ordered Al₀.₅Ga₀.₅N (space group P3m1, trigonal), +1.2% uniaxial strain along [0001] by DFT (PBEsol) => atomic volume 11 A^3/atom
CuCAsS (space group R3m, rhombohedral) by mBEEF => calculated direct band gap 1.788 eV
NbHfPt2Te8 (space group C2/m) by r2SCAN+rVV10 => density 8.464 g cm⁻³, average distance from each atom to its closest neighbor 2.761 Å, unit-cell edge length a 25.48 Å, cell parameter along the b axis 3.936 Å, lattice parameter c 6.832 Å, angle β between the conventional lattice vectors a and c 105.5 degrees
LaAsO3 (space group R3m) by DFT (PBEsol) => formation energy -2.4 eV per atom
MnCo4Te6 (space group R-3) by PET-OMat-S (machine-learned potential) (remark: not the ground state) => atomic volume 20 A^3/atom
NiSn (space group C2/m) by DFT (r2SCAN) => atomic volume 16 A^3/atom; vs lab value: NiSn (P63/mmc): volume = 18.18 Å³/atom (diffraction)
Zn₂LaBiO₆ (space group R3̄, rhombohedral) by DFT (r2SCAN) => electron band mass 0.49 m0
Pb₂Sn₃HgTe₆ (space group C2/m, monoclinic) by DFT (r2SCAN) => shortest Hg–X distance (X in the first shell) 3.152 Å, longest Hg–X distance (X = first-shell neighbor) 3.294 Å
Pb2Mg2SSe3 (space group P3m1) by hybrid DFT (HSE06) => calculated band gap E_g 1.8 eV
Sr₂CuF₆ (space group Cmce, orthorhombic) by r2SCANh => net magnetic moment μ 0.1 μB/atom
Mg₄Pt₂PdZn (space group R3̄m, rhombohedral) by DFT (PBEsol) => formation energy -0.6 eV per atom
TaRuCo₂ (space group P4/mmm, tetragonal) by DFT (r2SCAN) => unit-cell edge length a 3.708 Å, lattice parameter c 3.699 Å, density 13.06 g cm⁻³, average distance from each atom to its closest neighbor 2.619 Å, shortest Co–X distance (X in the first shell) 2.619 Å, longest Co–X distance (X = first-shell neighbor) 2.622 Å
CsMnO₂ (space group Fd3̄m, cubic) by LDA (VWN) => calculated band gap E_g 0.0 eV
PdSn₃Bi₃ (space group I4mm, tetragonal) by DFT (r2SCAN) => atomic volume 27 A^3/atom
lead zirconium oxide (space group Amm2, orthorhombic), +1.5% shear strain between [100] and [010] by GW (G0W0@HSE06) => calculated direct band gap 4.297 eV
CuGePSe (space group R3m, rhombohedral), +1.5% biaxial strain in the (10-10) plane, other dimensions held by DFT (r2SCAN) => density of states within about 0.2 eV of the Fermi energy 0.142 states/eV per atom, strain energy 4.784 meV/atom, direction-averaged in-plane stress σ_ip (positive for tension) 2.639 GPa
InAl₅PAs₅ (space group Pmm2, orthorhombic) by DFT (PBEsol) => formation energy -0.4 eV per atom
HfZrGe₂O₈ (space group P4̄2m, tetragonal) by hybrid DFT (HSE06) => calculated direct band gap 2.755 eV
Zn₄SeSTe₂ (space group Aem2, orthorhombic) by PET-OMat-S (machine-learned potential) => formation energy -0.6 eV per atom
UCu₂Si₂ (space group P4/nmm, tetragonal), +3% biaxial strain in the (100) plane by mBEEF => calculated band gap E_g 0.0 eV; vs lab value: unstrained UCu2Si2 (I4/mmm): band gap = 0 eV (a metal, no gap)
ZrSnTe₄ (space group Imm2, orthorhombic) by r2SCAN+rVV10 => density 6.550 g cm⁻³, average distance from each atom to its closest neighbor 2.927 Å, unit-cell edge length a 4.036 Å, cell parameter along the b axis 6.035 Å, lattice parameter c 15.00 Å, mean distance between the Te site and its first-shell neighbors 3.021 Å
manganese metal (space group P6₃/mmc, hexagonal), at 10 GPa, started as P63/mmc by DFT (r2SCAN) => density of states within about 0.2 eV of the Fermi energy 1.168 states/eV per atom
Sr₂ZnNSb (space group P2₁/m, monoclinic) by DFT (PBEsol) => unit-cell edge length a 7.051 Å, cell parameter along the b axis 4.164 Å, lattice parameter c 8.740 Å, density 5.132 g cm⁻³, average distance from each atom to its closest neighbor 2.307 Å, angle β between the conventional lattice vectors a and c 108.4 degrees
Ba₂Sr₂Se₃Te (space group Pmmm, orthorhombic), +2% biaxial strain in the (001) plane by sX-LDA => calculated direct band gap 2.292 eV
Nb₆MnMg (space group Pm3̄, cubic), -2.4% uniaxial strain along [111] by r2SCAN+SOC => atomic volume 17 A^3/atom
Ca4Ti3O10 (space group I4/mmm), at 10 GPa by hybrid DFT (HSE06) => atomic volume 11 A^3/atom
Al₄Nb₃C₆ (space group R3̄m, rhombohedral) by DFT (r2SCAN) => atomic volume 11 A^3/atom
Ag₂SnSiTe₄ (space group C2, monoclinic) by DFT (PBEsol) => energy relative to the ordered Fmm2 structure 54.83 meV/atom
TaTi₂SiC₄ (space group P3m1, trigonal), -4.5% biaxial strain in the (10-10) plane, other dimensions held by DFT (PBEsol) => density of states within about 0.2 eV of the Fermi energy 0.265 states/eV per atom, strain energy 74.45 meV/atom, direction-averaged in-plane stress σ_ip (positive for tension) -23.06 GPa
ZrCo₃Al₂ (space group P4/mmm, tetragonal) by DFT (r2SCAN) => density of states within about 0.2 eV of the Fermi energy 0.507 states/eV per atom, G_H 95.90 GPa, VRH Young's modulus 244.4 GPa, elastic stiffness c11 322.9 GPa, elastic stiffness c12 83.71 GPa, elastic stiffness c13 126.0 GPa
Cs₂SiH₆ (space group Fm3̄m, cubic) by DFT (PBEsol) => elastic stiffness c44 10.10 GPa, polycrystalline Poisson's ratio ν (Hill average) 0.290, aggregate compressional wave velocity V_P 3.057 km s⁻¹, speed of sound (shear waves, polycrystal) 1.663 km s⁻¹, Debye temperature from elastic constants 219.2 K
Ga₆AsP₅ (space group C222, orthorhombic), -0.8% uniaxial strain along [010] by GFN1-xTB (tight binding) => strain energy 0.312 meV/atom, uniaxial stress σ (positive in tension) -0.547 GPa